tetragonal Ga<sub>3</sub>Al<sub>2</sub>P<sub>5</sub> in I-4m2, no. 119, constrained to the Ga<sub>3</sub>Al<sub>2</sub>As<sub>5</sub> lattice
functional: WC
hole effective mass (harmonic mean over directions): 0.182 m_0

rhombohedral Ga<sub>4</sub>AlP<sub>2</sub>As<sub>3</sub> in R3m, no. 160, -2.25% (0001) biaxial strain, out-of-plane dimension fixed
functional: GFN1-xTB (tight binding)
elastic strain energy: 11.70 meV atom⁻¹
average in-plane stress (σ<sub>xx</sub> + σ<sub>yy</sub>)/2 (tensile > 0): -3.880 GPa

TiN
functional: PET-OMAD-S (machine-learned potential)
remark: without LO-TO splitting
top zone-centre optical mode: 534 cm-1

Ga5AlN6 in Cm
functional: HSE06@PBE
calculated E<sub>g</sub>: 3.3 eV

tetragonal Na<sub>2</sub>Li<sub>3</sub>F<sub>5</sub> in I4/mmm, no. 139, +3% equibiaxial strain in (001)
functional: DFT (PBE)
volume per atom: 11 Å^3/atom

hexagonal BaTiO<sub>3</sub>, -2% strain applied along the [0001] axis
functional: DFT (PBE)
volume per atom: 13 Å^3/atom
experiment: unstrained BaTiO3 (P63/mmc): volume = 13.21 Å³/atom (296 K, diffraction)

orthorhombic ZrMoPBr in Pmm2, no. 25
functional: DFT (LDA)
DOS within ~0.2 eV of E<sub>F</sub>: 0.498 states/eV per atom
average Fermi velocity: 2.304 10⁵ m/s

tetragonal TiRuIrAl in P4mm, no. 99, +1% strain applied along the [110] axis
functional: PET-OMat-S (machine-learned potential)
elastic strain energy: 1.349 meV atom⁻¹
uniaxial normal stress (compression negative): 3.026 GPa

KTaO3 in R3m
functional: DFT (r2SCAN)
remark: doubtful
hole effective mass (harmonic mean over directions): 1.477 m_0

orthorhombic HfZr<sub>3</sub>S<sub>8</sub> in Pmmm, no. 47
functional: DFT (r2SCAN)
remark: doubtful: it includes the strain energy of another functional's geometry
ΔE<sub>f</sub>: -1.5 eV per atom

trigonal CdHgS<sub>2</sub> in P3m1, no. 156, +1.5% (0001) biaxial strain, out-of-plane dimension fixed
functional: DFT (LDA)
calculated min. direct gap: 0.288 eV

trigonal SnGe in P3m1, no. 156, -2% equibiaxial strain in (0001)
functional: HSE03
calculated E<sub>g</sub>: 0.0 eV

hexagonal Hf<sub>7</sub>V in P-6m2, no. 187, +2% (0001) biaxial strain, out-of-plane dimension fixed
functional: DFT (PBEsol)
remark: doubtful: the average over energy may be far from the value at the Fermi level itself, and can even change the other way
DOS within ~0.2 eV of E<sub>F</sub>: 1.236 states/eV per atom

AlN, -2.4% equibiaxial strain in (10-10)
functional: DFT (PBEsol)
static ε<sub>r</sub>: 9
experiment: unstrained AlN (wurtzite, P63mc): static permittivity = 9 (at 1 MHz)

rhombohedral In<sub>3</sub>GaP<sub>4</sub> in R3m, no. 160, -1.5% strain applied along the [0001] axis
functional: GFN1-xTB (tight binding)
volume per atom: 25 Å^3/atom

Mg2SSe in R-3m, +2.4% biaxial strain in the (11-20) plane, other dimensions held
functional: PBEsol+D3(BJ)
lowest optical phonon frequency at Γ (imaginary shown as negative): 127.2 cm-1

monoclinic Na<sub>6</sub>LiAgS<sub>4</sub> in C2/m, no. 12, -1% equibiaxial strain in (010)
functional: DFT (PBEsol)
volume per atom: 23 Å^3/atom

hexagonal WSi in P-6m2, no. 187
functional: DFT (PBE)
volume per atom: 15 Å^3/atom

BiSbCl3I3 in P3
functional: RPBE+D3
calculated min. direct gap: 2.259 eV

Cu3Au-type Pt<sub>3</sub>In
functional: PBE+rVV10L
volume per atom: 16 Å^3/atom
experiment: volume = 15.86 Å³/atom (diffraction)

tetragonal Ge<sub>2</sub>ZrTiO<sub>6</sub> in P4/mmm, no. 123, 6 GPa
functional: SevenNet-0 (machine-learned potential)
volume per atom: 13 Å^3/atom

trigonal Ce<sub>2</sub>ZrO<sub>6</sub> in P-3m1, no. 164
functional: DFT (PBE)
total energy with respect to the Immm structure: -6.05 meV atom⁻¹

hexagonal CoNi<sub>4</sub>Cu<sub>5</sub> in P-6m2, no. 187, -1.5% equibiaxial strain in (0001)
functional: DFT (PBEsol)
DOS within ~0.2 eV of E<sub>F</sub>: 0.886 states/eV per atom
electron spin polarization in an energy window around E<sub>F</sub>: -23.40 %
maximum local spin moment: 1.539 μB
elastic strain energy: 6.674 meV atom⁻¹
average in-plane stress (σ<sub>xx</sub> + σ<sub>yy</sub>)/2 (tensile > 0): -6.843 GPa

monoclinic Mg<sub>3</sub>Zn<sub>5</sub>O<sub>8</sub> in Pm, no. 6
functional: PET-OMat-S (machine-learned potential)
volume per atom: 12 Å^3/atom